DFT results

Q: What does SCAN give for rutile molybdenum dioxide?
A: The average DOS within approximately ±0.2 eV of the Fermi level is 0.197 states/eV per atom, the spin polarization ratio near the Fermi energy is 100 % and the highest spin moment of any atom is 1.854 μ_B.

Q: What does PET-OMat-S (machine-learned potential) give for Mg2ZnO3 [P-3m1] (biaxially strained by +2% in the (0001) plane, cell otherwise fixed)?
A: The lowest zone-center optical phonon frequency (negative if imaginary) is 120.5 cm⁻¹.

Q: What does GGA-PBEsol give for Li3Ag5 [P3m1]?
A: The average DOS within approximately ±0.2 eV of the Fermi level is 0.331 states/eV per atom.

Q: What does SevenNet-l3i5 (machine-learned potential) give for YSc2In2N5 [I4/mmm]?
A: The atomic volume is 12.9 Å³ per atom.

Q: What does GGA-PBEsol give for IrPt3Ni4Si8 [Pm] (-0.8% uniaxial strain along [100])?
A: The average DOS within approximately ±0.4 eV of the Fermi level is 0.267 states/eV per atom, the energy difference ΔE with respect to the unstrained lattice is 0.656 meV/atom and the stress along the uniaxial loading direction (positive for tension) is -1.966 GPa.

Q: What does DFT-LDA give for a sheet of germanium monoselenide (GeSe) (both in-plane lattice constants changed by -1%) (remark: doubtful)?
A: The E_vac − E_CBM is 3.72 eV.

Task: estimate the CHGNet 0.3.0 (machine-learned potential) result for NbC [P63/mmc] (remark: without LO-TO splitting).
Answer: highest optical phonon frequency at Γ 571 cm⁻¹

Task: estimate the HSE06@PBE result for yttrium metaborate (YB3O6) [Ibam] ((100) in-plane biaxial strain of +2.4%).
Answer: calculated lowest direct band-gap energy E_dir 7.174 eV

Q: What does GGA-PBEsol give for MgCu2CoO4 [Pm]?
A: The net magnetic moment μ is 0.00 μB per atom.

Task: estimate the GGA-PBEsol result for Pd5PbSi [R3m] (on the lattice of Pd5PbGe).
Answer: average DOS within approximately ±0.2 eV of the Fermi level 0.504 states/eV per atom

Task: estimate the SevenNet-l3i5 (machine-learned potential) result for NiAuSn8 [C222].
Answer: atomic volume 24.8 Å³ per atom

Task: estimate the DFT-LDA result for CuInBr4 [C2/m].
Answer: calculated lowest direct band-gap energy E_dir 0.322 eV

Q: What does DFT-LDA give for SnPb3S4 [Cmmm] (external pressure of 6 GPa)?
A: The lowest zone-center optical phonon frequency (negative if imaginary) is 43.56 cm⁻¹.

Q: What does GGA-PBEsol give for ZrGeO4 [I41/a]?
A: The calculated lowest direct band-gap energy E_dir is 4.016 eV.

Task: estimate the rSCAN result for alpha-sodium trioxovanadate(V) ((001) in-plane biaxial strain of -1%).
Answer: calculated energy band gap 3.47 eV
In experiments on unstrained NaVO3 (C2/c), the band gap is 3.1 eV (powder, 295 K, diffuse reflectance).

Task: estimate the GGA-PBEsol result for Hf2Zr2C3N [R-3m] (biaxially strained by -3.6% in the (0001) plane, cell otherwise fixed).
Answer: average DOS within approximately ±0.2 eV of the Fermi level 0.166 states/eV per atom, energy difference ΔE with respect to the unstrained lattice 67.46 meV/atom and direction-averaged in-plane stress σip (positive for tension) -26.16 GPa